Simulation summary

| compound | space group | experiment | functional | result |
|---|---|---|---|---|
| inverse spinel NiFe2O4 | Imma | NiFe2O4 (inverse spinel, Fd-3m): ordered moment = 2.22 μB (for Ni, neutron diffraction), ordered moment = 4.73 μB (for Fe, octahedral B site, neutron diffraction) | vdW-DF2 | μ_spin(Ni) 1.40 μ_B; μ_spin(Fe) 3.54 μ_B |
| rutile NiF2 | P42/mnm, No. 136 | ordered moment = 2 μB (tetragonal, for Ni, 23 K) | PBE0 | μ_spin(Ni) 1.76 μ_B |
| NiTa2O6 | P42/mnm | ordered moment = 1.6 μB (for Ni, 1.5 K, neutron powder diffraction) | rVV10 | μ_spin(Ni) 1.55 μ_B |
| TaNi3 | P21/m, No. 11 | - | r2SCAN+D4 | μ_spin(Ni) 0.00 μ_B |
| columbite NiNb2O6 | - | - | r2SCANh | μ_spin(Ni) 1.70 μ_B |
| Heusler Ni2MnSn | Fm-3m, No. 225 | - | B3LYP | μ_spin(Ni) 0.15 μ_B; μ_spin(Mn) 4.07 μ_B |
| millerite (NiS) | R3m | NiS (nickel arsenide structure, P63/mmc): ordered moment = 1.7 μB (for Ni, low-temperature antiferromagnetic phase) | RPBE | μ_spin(Ni) 0.00 μ_B |
| ilmenite NiTiO3 | R-3 | ordered moment = 2.25 μB (for Ni) | rVV10 | μ_spin(Ni) 1.50 μ_B |
| CaCu5-type LaNi5 | P6/mmm | - | r2SCAN+D4 | μ_spin(Ni) 0.49 μ_B |